Simulation summary

Crystal; Symmetry; System; Functional; Average volume per atom [A^3/atom]; experimental value
trigonal selenium; -; (0001)-plane biaxial strain: -2.4%; DFT (LDA); 22.1; unstrained Se (P3121): volume 26.10 Å³/atom (diffraction)
Al3PAs2; P3m1; -; PBE+D3(BJ); 21.9; -
Ca2SeTe; R-3m; -; DFT-PBE; 29.5; -
zinc-blende mercuric selenide; F-43m; under 0.5 GPa; PET-MAD-S 1.6 (machine-learned potential); 29.5; HgSe (F-43m) at ambient pressure: volume 28.07 Å³/atom (diffraction)
fcc elemental silver; -; -; DFT-PBE; 17.8; volume 17.06 Å³/atom (diffraction)
hcp Rh; P63/mmc; -; DFT-PBE; 14.1; Rh (Fm-3m): volume 13.75 Å³/atom (diffraction)
ordered In0.25Ga0.25Al0.5N; P-42m; -; SevenNet-0+D3(BJ) (machine-learned potential); 12.0; -
Zn2SSe; P3m1; -1.2% biaxial strain in the (0001) plane; PET-OMAD-S (machine-learned potential); 20.4; -
ordered SrHf0.5Ti0.5O3; Amm2; -; SevenNet-0 (machine-learned potential); 13.5; -
ordered PbS0.5Se0.5; R-3m; -; MACE-MPA-0 (machine-learned potential); 28.7; -
rock-salt zirconium monocarbide; -; under 20 GPa; DFT-PBEsol; 11.8; ZrC (Fm-3m) at ambient pressure: volume 12.98 Å³/atom (298 K, diffraction)
ordered Cd0.5Zn0.5Te; P-4m2; -; SCAN; 31.4; -
TiO2; P3221; -; DFT-PBEsol; 19.8; TiO2 (P42/mnm): volume 10.41 Å³/atom (diffraction)
InBN2; P3m1; -; DFT (LDA); 10.2; -
Co8Ge5Si3; R3; at 6 GPa; DFT-PBE; 11.5; -
BaAl2TiO6; R32; -; SevenNet-l3i5 (machine-learned potential); 11.1; -
PbSn9; C2; at 2 GPa; PBE+D3(BJ); 27.4; -
Ag2AuSn; P3m1; (0001)-plane biaxial strain: +0.5%; RPBE; 21.0; -
IrBi2; P21/c; -; DFT-PBE; 26.1; -
ordered GeSe0.8Te0.2; C2/m; under 2 GPa; DFT-PBEsol; 21.6; -
BaAlSiH; P3m1; -; PBEsol+D3(BJ); 19.6; -
GeBiSbTe4; C2/m; (010)-plane biaxial strain: +1%; DFT-r2SCAN; 31.1; -
HfVSiGe; Pmm2; (001)-plane biaxial strain: +1.2%; DFT-PBE; 16.6; -
In2GaAlS5O; Cm; uniaxial strain ∥ [010]: -2.4%; SevenNet-l3i5 (machine-learned potential); 19.8; -
calcium carbonate; Pnma; (001)-plane biaxial strain: +0.8%; PET-OMat-S (machine-learned potential); 13.0; unstrained CaCO3 (Pnma): volume 12.53 Å³/atom (diffraction)
InGa2PAs2; P3m1; uniaxial strain ∥ [1-100]: -2.4%; GFN1-xTB (tight binding); 23.9; -
Ge2Ga2Te5; P-3m1; +3% biaxial strain in the (0001) plane; rev-vdW-DF2; 27.5; -
Ga4Al2N3Sb3; Cm; -; PET-MAD-S 1.6 (machine-learned potential); 18.3; -
ZrN; P63/mmc; -; PET-OMAD-S (machine-learned potential); 12.3; ZrN (Fm-3m): volume 11.99 Å³/atom (diffraction)
lithium lead iodide; Pm-3m; -; DFT (LDA); 46.9; -
ordered W0.5Mo0.5Te2; Pmma; -; rVV10; 26.6; -
PbSiGe2; P3m1; -; PET-MAD-S 1.6 (machine-learned potential); 26.4; -